Calculations on GdVO₄ (gadolinium vanadate) in I4₁/amd (-1% equibiaxial strain in (001)) with DFT-PBE yield a net magnetization of 1.2 μB per atom. With DFT (r2SCAN), we obtain for thortveitite-type magnesium pyroarsenate (-1.6% axial strain in the [100] direction) a calculated min. direct gap of 3.940 eV. Calculations on Pb₂SSe in P2₁/m (-2.4% axial strain in the [001] direction) with DFT-PBE yield an energy difference ΔE with respect to the unstrained lattice of 2.536 meV per atom and a uniaxial stress σ (positive in tension) of -1.141 GPa. Calculations on HfSiC₂ in P6₃mc (+0.5% equibiaxial strain in (10-10)) with DFT-PBEsol yield an energy difference ΔE with respect to the unstrained lattice of 0.615 meV per atom and an average of the two in-plane principal stresses (tension taken as positive) of 1.568 GPa. With DFT-PBEsol, we obtain for InGa2As3 in P3m1 a bulk modulus of 63 GPa. With MACE-MPA-0 (machine-learned potential), we obtain for Mg₂Cd₂SiGeO₈ in Imm2 an arithmetic mean of the Voigt and Reuss shear moduli of 67.38 GPa and an aggregate Young's modulus Y (VRH) of 176.8 GPa. Calculations on cubic strontium fluoride with DFT-PBE yield a mean atomic volume of 17 Å³/atom. Experimentally, it has a volume of 15.54 Å³/atom (diffraction). With GFN1-xTB (tight binding), we obtain for Ge (germanium) a mean atomic volume of 24 Å³/atom. As measured, it has a volume of 22.64 Å³/atom (298 K, diffraction). Calculations on Li2TaSbO6 in R-3 with DFT-PBE yield a bulk modulus of 150 GPa. Calculations on TaNb₂TiCo₈ in P3m1 (+0.5% axial strain in the [0001] direction) with DFT-PBE yield a net magnetization of 0.3 μB per atom. With DFT-PBE, we obtain for SiO₂ (silica) in P6₃22 (+1.5% equibiaxial strain in (11-20), other strain components zero) an electron band mass of 0.56 m0. In the lab, SiO2 (amorphous) shows an electron mass of 0.5 m_e (film, tunnelling effective mass, thermally grown thin oxide, Fowler-Nordheim tunnelling). With PW91, we obtain for ScMn₂Sb₂ in P-3m1 a net magnetization of 0.0 μB per atom.